formula  space group  system  theory  remark  result  measured
tetragonal Co1 Mn2 Pd1  P4/mmm, tetragonal  -  LDA  -  net spin moment 2.16 μ_B/atom  -
orthorhombic Al1 Ca4 Cd1 Ni4  Pmmm, orthorhombic  -  PET-OMat-S (machine-learned potential)  -  G_VRH 26.69 GPa; Hill-averaged Young's modulus 68.77 GPa; Hill-averaged Poisson ratio 0.288; longitudinal sound velocity vl (polycrystalline) 4.541 km/s; vt (polycrystal) 2.477 km/s; Debye temperature (elastic) 301.0 K  -
MgPd5Al4  P4/mmm  -  PET-OMAD-S (machine-learned potential)  -  B0 133 GPa  -
tetragonal Ag2 In1 La1 O2 Se2  P4mm, tetragonal  -  vdW-DF2  -  mean atomic volume 21.9 Å^3/atom  -
tetragonal Os1 Pd1 Sc2  P4/mmm, tetragonal  -  PET-OMat-S (machine-learned potential)  -  lowest optical-branch frequency at the BZ center (negative for an imaginary mode) 111.1 cm-1  -
tetragonal Co1 Ge1 Rh2  I4/mmm, tetragonal  -  PBEsol+DMFT  -  max. long-lived d moment (PM state) 1.436 μB; largest instantaneous d-shell moment m_inst 1.825 μB; quasiparticle mass enhancement 2.948  -
monoclinic C5H13O3P  P21/c, monoclinic  at 1 gigapascals  HSE06+D3  -  effective mass of electrons 0.67 mₑ  -
tetragonal Hf1 O1 Se1  P4/nmm, tetragonal  -2.25% biaxial strain parallel to (110), zero out-of-plane strain  HSE06  -  average nearest-neighbour interatomic distance 2.362 Å; shortest Se–X distance (X in the first shell) 2.771 Å; maximum first-shell bond length around selenium 3.050 Å  -
Ba4Co  Pm-3m  -  MACE-MPA-0 (machine-learned potential)  -  G_VRH 6.17 GPa; Hill-averaged Young's modulus 16.19 GPa; elastic constant C11 26.20 GPa; elastic constant C12 8.34 GPa; elastic constant C44 4.80 GPa; Hill-averaged Poisson ratio 0.311  -
wurtzite HgTe  P63mc  -  r²SCAN  -  mean atomic volume 35.6 Å^3/atom  HgTe (F-43m): volume = 34.01 Å³/atom (diffraction)
cubic aluminium arsenide  -  -3% biaxial strain parallel to (001), zero out-of-plane strain  GW (G0W0 from PBE)  -  calculated band gap 1.87 eV  unstrained AlAs (F-43m): band gap = 2.2 eV (0 K)
PdAu6In2  C2/m  -  PBEsol  -  DOS within ~0.2 eV of EF 0.284 states/eV per atom  -
orthorhombic Mo3 Te8 V1  Pmm2, orthorhombic  -  LDA  -  net spin moment 0.00 μ_B/atom  -
rhombohedral Al2 In3 N4 Sb1  R3m, rhombohedral  -  PBEsol  -  DOS within ~0.2 eV of EF 0.189 states/eV per atom  -
tetragonal tantalum monophosphide  I41md, tetragonal  +1.6% strain applied along the [110] axis  r²SCAN  -  mean atomic volume 15.9 Å^3/atom  -
Na5CrNi4O10  R-3m  -  PBE+U  -  E_f -1.52 eV/atom  -
tetragonal Bi1 Ca4 Cl1 Se2  I4/mmm, tetragonal  -  SCAN+rVV10  doubtful  orientationally averaged effective hole mass (harmonic average) 0.406 mₑ  -
orthorhombic CZGeS  Ama2, orthorhombic  (100) biaxial strain, ε = -0.75%  PET-OMat-S (machine-learned potential)  -  energy relative to the unstrained structure 0.509 meV/atom; average in-plane normal stress (+ tensile, − compressive) -0.546 GPa  -
hexagonal As1 Cs1 Na1 Rb1  P63mc, hexagonal  at 4 gigapascals  HSE06  -  calculated band gap 1.22 eV  -
hexagonal tantalum(III) nitride  P-62m, hexagonal  -  PBEsol  -  E_f -1.37 eV/atom  TaN (hexagonal): formation enthalpy = -251 kJ/mol, or -1.3 eV/atom (298 K)
Rh3ReAs4  Pm  -  AM05  -  DOS within ~0.2 eV of EF 0.547 states/eV per atom  -
rhombohedral As2 Ga3 In2 Sb3  R3m, rhombohedral  (0001) biaxial strain, ε = +0.8%  PBEsol  -  calculated band gap 0.00 eV  -
orthorhombic As2 K2 Sn1  Ibam, orthorhombic  +1.6% strain applied along the [010] axis  r²SCAN  doubtful  orientationally averaged effective hole mass (harmonic average) 1.450 mₑ  -
monoclinic Mg5 S8 Zn3  Pm, monoclinic  -  r²SCAN  -  orientationally averaged effective hole mass (harmonic average) 0.652 mₑ  -